With PBE+D3, we obtain for β-silicon nitride(0001) surface (P6₃/m, hexagonal) (7.3 Å thin film) a calculated band gap of 1.85 eV. When bulk Si3N4 (amorphous) is measured, the band gap is 5.0 eV (approximate value).
With HSE06@PBE, we obtain for NaAlO2 (P41212) a calculated band gap of 5.37 eV.
With DFT (PBEsol), we obtain for AgMg₃(0001) surface (P6₃/mmc, hexagonal) (4.9 Å thin film) a calculated band gap of 0.00 eV. Experimentally, bulk AgMg3 (phase not stated) has a band gap of 0 eV (metallic, no gap).
Calculations on Pd2Au3CuSbSi3 (Pm) with DFT (PBE) yield a calculated band gap of 0.00 eV.
Calculations on rock-salt strontium telluride (Fm-3m, cubic) with DFT (PBEsol) yield a calculated band gap of 1.58 eV. Experiment gives it a smallest direct gap of 3.6 eV (optical spectroscopy).
With LAK, we obtain for SnSi₂Ge₃(010) surface (Imm2, orthorhombic) (H-passivated thin film, t = 18.2 Å) a calculated band gap of 0.98 eV.
Calculations on a freestanding sheet of ordered In₀.₅Ga₀.₅Se (R3m, rhombohedral) (2-layer stack) with PBE0@PBE yield a calculated band gap of 2.28 eV.
With HSE06@PBE, we obtain for ordered Sn₀.₅Si₀.₅O₂(010) surface (Cmmm, orthorhombic) (12.9 Å thin film) a calculated band gap of 3.27 eV.